Crystal & Space group & Case & experiment & Method & Remark & Highest-frequency Γ mode without LO–TO splitting [1/cm] \\
\hline
NaI & Fm-3m & +1.2% biaxial strain in the (001) plane & NaI (Fm-3m): highest zone-centre phonon = 115 cm⁻¹ (film, far-infrared transmission) & PBEsol & without LO-TO splitting & 126 \\
2H-Se$_2$W & - & - & highest zone-centre phonon = 310 cm⁻¹ (resonant Raman scattering) & MACE-MPA-0+D3(BJ) (machine-learned potential) & without LO-TO splitting & 298 \\
Pt2GeSi & Pmc21 & - & - & PET-MAD-S 1.6 (machine-learned potential) & without LO-TO splitting & 360 \\
zinc-blende AlP & F-43m & - & zone-centre TO phonon = 54.5 meV, or 440 cm⁻¹ (zincblende) & PBE & without LO-TO splitting & 428 \\
perovskite F$_3$KNi & - & +1.6% biaxial strain in the (001) plane, other dimensions held & unstrained F3KNi (Pm-3m): highest zone-centre phonon = 448 cm⁻¹ (at room temperature, by infrared reflectivity) & CHGNet 0.3.0+D3(BJ) (machine-learned potential) & without LO-TO splitting & 299 \\
Ca$_2$O$_6$SnTi & P4/mmm, no. 123 & - & - & PBE & without LO-TO splitting & 788 \\
AlAs$_3$Ga$_2$ & I-4m2, no. 119 & - & - & PBEsol & without LO-TO splitting & 373 \\
GePd$_3$PtSi$_3$ & Pm, no. 6 & - & - & PET-OMat-S (machine-learned potential) & without LO-TO splitting & 359 \\
CdMn$_2$Zn & P4/mmm, no. 123 & - & - & PET-OMat-S (machine-learned potential) & without LO-TO splitting & 214 \\
O$_4$TiZr & C2/m, no. 12 & - & O4TiZr (zirconium titanate, Zr/Ti disordered, Pbcn): highest zone-centre phonon = 790 cm⁻¹ (powder, Raman spectroscopy) & MACE-MPA-0 (machine-learned potential) & without LO-TO splitting & 771 \\
cubic PbTiO3 & Pm-3m & - & PbTiO3 (tetragonal, P4mm): highest zone-centre phonon = 794 cm⁻¹ (single crystal, A1(LO3) mode, Raman) & PBEsol & without LO-TO splitting & 486 \\
Nb$_2$O$_6$PbSr & P4/mmm, no. 123 & - & - & MACE-MPA-0 (machine-learned potential) & without LO-TO splitting & 535 \\
Se$_4$SnZr & P2/m, no. 10 & - & - & LDA & without LO-TO splitting & 248 \\
FeSi-type RuSi & P2$_1$3, no. 198 & -1.5% biaxial strain in the (001) plane & - & CHGNet 0.3.0 (machine-learned potential) & without LO-TO splitting & 226 \\
Al3PAs2 & P3m1 & - & - & LDA & without LO-TO splitting & 435 \\
LiRuCd2 & Fm-3m & - & - & PBE & without LO-TO splitting & 317 \\